Simulation summary

CuGeAsS (space group Pmm2) by r²SCAN -> formation energy -0.16 eV/atom
NiTiO3 (space group R3c) by r2SCAN+U -> formation energy -2.47 eV/atom [experimental value: NiTiO3 (R-3): formation enthalpy -1202.4 kJ/mol (298 K)]
CdSc2O (space group R-3m), (10-11) facet by r²SCAN -> surface energy 1.18 J/m2
NpBaO4 (space group Pbcm) by HSE -> theoretical least direct gap 3.78 eV
NbLa3O7 (space group Cmcm) by HSE -> theoretical band gap 4.35 eV [experimental value: NbLa3O7 (phase not stated): band gap 3.9 eV (powder)]
Ti4Ni2O (space group Fd-3m) by r²SCAN -> theoretical band gap 0.00 eV
Cu2GeTe2S (space group Imm2), (121) facet by r²SCAN -> surface energy 0.38 J/m2
scheelite VGdO4 by r2SCAN, with faces that a learned potential relaxed and DFT didn't -> formation energy of a 5 nm particle, from slabs that a learned potential relaxed and DFT didn't -3.120 eV per atom
ordered Al2CSe0.5S0.5 (space group I-4), Zn_Al by the study of a defect (r2SCAN, against HSE06's band edges) -> defect's formation energy in mid-gap, under the growth that favours it 2.05 eV
ordered BaSe0.5S0.5 (space group R-3m), (10-14) facet by r2SCAN+rVV10 -> surface energy 0.45 J/m2
Hg12Li (space group Im-3) by r2SCAN+rVV10 -> volume 23.9 Å³/atom
CuNiSc4 (space group F-43m) by r²SCAN -> energy of the cheapest swap of two unlike atoms 0.14 eV
ZnNa2GeO4 (space group Pc) by HSE -> theoretical least direct gap 4.62 eV
FeLa2O5 (space group Pnma) by r2SCAN+U -> density 5.66 g/cm³, energy above competing phases 82 meV/atom, states at Fermi level 0.09 per eV per atom
Bi2In5Te (space group Cm) by r2SCAN+rVV10 -> density 8.02 g/cm³, energy above competing phases 45 meV/atom, cohesive energy 2.69 eV/atom, states at Fermi level 0.43 per eV per atom
beta-BiPd, (001) facet by r²SCAN -> surface energy 0.48 J/m2
GaCd2AgSe2S2 (space group Cm) by r2SCAN+rVV10 -> density 5.26 g/cm³, energy above competing phases 84 meV/atom, cohesive energy 3.14 eV/atom
FeTc4Ge3 (space group P-31m) by r²SCAN -> volume 13.9 Å³/atom
RhSr2O4 (space group I4/mmm) by r²SCAN -> density 5.94 g/cm³, energy above competing phases 12 meV/atom, cohesive energy 5.12 eV/atom, states at Fermi level 0.30 per eV per atom
FeNiLiO4 (space group P-1) by r²SCAN -> formation energy -1.50 eV/atom
post-perovskite SnCaO3 by r²SCAN -> bulk modulus 149 GPa [experimental value: SnCaO3 (Pnma): bulk modulus 163 GPa]
CeSiO4 (space group I41/amd) by HSEsol -> magnetic moment 0.00 μB/atom
AlLaSi2 (space group P-3m1) by r²SCAN -> formation energy -0.56 eV/atom
C14 Os2Y by r2SCAN+rVV10 -> density 14.66 g/cm³, energy above competing phases -205 meV/atom, cohesive energy 7.49 eV/atom, states at Fermi level 1.00 per eV per atom
MgSO3 (space group R-3), (11-20) facet by r²SCAN -> ionization potential 6.58 eV
MnPt4 (space group I4/m), (121) surface by r²SCAN -> work function 5.34 eV
chalcopyrite GaAgTe2 by derived from a search for surface states (r2SCAN) (remark: may differ on a face or cut of like energy) -> share of the crystal's semilocal gap that the face keeps 100 %
ScGaO3 (space group Pm-3m) by HSE -> theoretical least direct gap 3.54 eV
NdCrO3 (space group Pnma) by HSE (remark: 4f levels left out) -> theoretical band gap 4.41 eV [experimental value: optical gap 3.1 eV (at room temperature, from a Tauc plot of absorption, on a polycrystal)]
CrTlTe2 (space group P-3m1) by r²SCAN -> shear modulus 21 GPa, Young's modulus 53 GPa
SrCoGe2O6 (space group C2/c) by r²SCAN -> volume 12.6 Å³/atom
VTiC (space group I-42d), (310) facet by r²SCAN -> work function 4.09 eV